Calculated properties

Q: What does DFT-PBEsol give for ordered CdS0.5Se0.5 [Cccm, no. 66] (remark: doubtful: it relaxed to a cell whose proportions differ from the given one's by over 8%)?
A: The cell volume per atom is 21 Å³/atom.

Task: estimate the DFT-HSE06 result for Na2TlNbO4 [I-42m, no. 121] (+2% biaxial strain in the (110) plane).
Answer: cell volume per atom 17 Å³/atom

Q: What does HISS give for ordered NbMo2.5W2.5 [P2/c, no. 13]?
A: The cell volume per atom is 16 Å³/atom.

Task: estimate the DFT-PBEsol result for Sc5P4S [I4/mmm, no. 139].
Answer: cell volume per atom 18 Å³/atom

Task: estimate the DFT-r2SCAN result for Cd2InSbO6 [R3, no. 146].
Answer: cell volume per atom 13 Å³/atom

Q: What does DFT-PBE give for DyFeCu12 [Fm-3c, no. 226]?
A: The cell volume per atom is 14 Å³/atom.

Q: What does revTPSS give for cubic Bi2Sn2O7 (+2% uniaxial strain along [110])?
A: The cell volume per atom is 14 Å³/atom.

Task: estimate the TM result for Mo2CrTiN4 [P-3m1, no. 164].
Answer: cell volume per atom 9 Å³/atom

Task: estimate the DFT-r2SCAN result for HfZr2Ag [P4/mmm, no. 123] (+1% biaxial strain in the (110) plane).
Answer: cell volume per atom 22 Å³/atom

Q: What does Stillinger-Weber (force field) give for ordered Cd0.4Hg0.6Se [R3m, no. 160]?
A: The cell volume per atom is 28 Å³/atom.

Task: estimate the SevenNet-l3i5 (machine-learned potential) result for KAgHgS2 [C2/m] (-1.5% biaxial strain in the (010) plane).
Answer: cell volume per atom 28 Å³/atom

Q: What does DFT-r2SCAN give for IrRu5 [Cmmm, no. 65] (-2% biaxial strain in the (001) plane)?
A: The cell volume per atom is 13 Å³/atom.

Q: What does r2SCAN+D3(BJ)-ATM give for Pd5Cu3 [P4/mmm, no. 123]?
A: The cell volume per atom is 14 Å³/atom.

Q: What does DFT-r2SCAN give for ordered AlP0.4As0.4Sb0.2 [C2, no. 5]?
A: The cell volume per atom is 23 Å³/atom.

Q: What does DFT-PBEsol give for MnPtTe [R3m, no. 160] (-0.5% uniaxial strain along [1-100])?
A: The cell volume per atom is 20 Å³/atom.

Q: What does DFT-PBEsol give for Ti4CoCu8Al3 [P4/mmm]?
A: The cell volume per atom is 13 Å³/atom.

Task: estimate the DFT-PBEsol result for La2Cu2O5 [Pbam] (+1.6% biaxial strain in the (100) plane).
Answer: cell volume per atom 12 Å³/atom
In experiments on unstrained La2Cu2O5 (Pbam), the volume is 12.53 Å³/atom (diffraction).

Task: estimate the TPSS result for MnPdPtNi [Pmmm, no. 47].
Answer: cell volume per atom 14 Å³/atom

Task: estimate the DFT-PBEsol result for CGeSi3 [C2/m, no. 12] (at 4 GPa).
Answer: cell volume per atom 16 Å³/atom

Q: What does SevenNet-l3i5 (machine-learned potential) give for YWO4 [Cmmm, no. 65] (+3% biaxial strain in the (010) plane)?
A: The cell volume per atom is 14 Å³/atom.

Q: What does DFT-r2SCAN give for V2Nb2CN [P3m1, no. 156]?
A: The cell volume per atom is 12 Å³/atom.

Task: estimate the DFT-r2SCAN result for PbCdZnSe3 [P3m1, no. 156].
Answer: cell volume per atom 30 Å³/atom

Task: estimate the HSE06+D3 result for CHF3 [P6_3, no. 173] (at 3 GPa).
Answer: cell volume per atom 10 Å³/atom

Task: estimate the PET-OMat-S (machine-learned potential) result for TaCoNiPt [F-43m, no. 216].
Answer: cell volume per atom 14 Å³/atom

Q: What does DFT-PBEsol give for MgGeTeO6 [P312, no. 149]?
A: The cell volume per atom is 11 Å³/atom.

Q: What does DFT-r2SCAN give for Ca3Fe2O5F2 [I4/mmm]?
A: The cell volume per atom is 12 Å³/atom.

Q: What does DFT-PBEsol give for Mg2Cd3InCu2 [C222, no. 21]?
A: The cell volume per atom is 18 Å³/atom.

Q: What does DFT-PBEsol give for FeIr3Ga2 [P4/mmm, no. 123] (+1% biaxial strain in the (110) plane)?
A: The cell volume per atom is 14 Å³/atom.

Q: What does DFT-PBEsol give for MoFeCoGe [F-43m, no. 216]?
A: The cell volume per atom is 12 Å³/atom.

Task: estimate the DFT-PBEsol result for Hg2CuTi-type Mn2CoGe (+1.2% uniaxial strain along [110]) (remark: doubtful).
Answer: cell volume per atom 11 Å³/atom

Q: What does SevenNet-l3i5 (machine-learned potential) give for ordered TiTa0.5Nb0.5NiSi5 [I4/mmm, no. 139]?
A: The cell volume per atom is 15 Å³/atom.

Task: estimate the SevenNet-l3i5 (machine-learned potential) result for ScTiNi [Pnma] (remark: doubtful: it relaxed to a cell whose proportions differ from the given one's by over 8%).
Answer: cell volume per atom 17 Å³/atom